First-principles data

cubic LaAlO3 (Pm-3m), (001) biaxial strain, ε = -2%
functional: DFT (r2SCAN)
E_strain: 11.97 meV per atom
average of the two in-plane principal stresses (tension taken as positive): -8.898 GPa

CuHgInTe3 (Cm)
functional: hybrid DFT (HSE06)
computed direct gap E_g,dir: 0.526 eV

C4H20B4Cl2N2O6 (P-1)
functional: HSE06+D3
longest center-to-vertex distance in the Cl coordination polyhedron: 2.162 Å

bismuth gallium oxide (BiGaO3) (R-3c)
functional: DFT (r2SCAN)
cell volume per atom: 11.7 A^3/atom

gallium selenide (GaSe) (Fm-3m)
functional: DFT (r2SCAN)
cell volume per atom: 20.5 A^3/atom
measured: GaSe (P63/mmc): volume 24.24 Å³/atom (diffraction)

MnAuAg intermetallic (I4mm)
functional: PBEsol+DMFT
maximum PM-phase persistent d-shell moment: 3.833 μB
largest unscreened (instantaneous) d-shell local moment: 3.920 μB

B2Cl3I3 (P-6), at 1 GPa
functional: GW (G0W0 from PBEsol)
computed band-gap energy: 4.50 eV

V2RuIrRh8 intermetallic (C2/m), applied [100]–[010] shear of +2.4%
functional: DFT (r2SCAN)
avg. NN distance r_NN: 2.635 Å
min. V–1NN distance: 2.633 Å
longest center-to-vertex distance in the V coordination polyhedron: 2.711 Å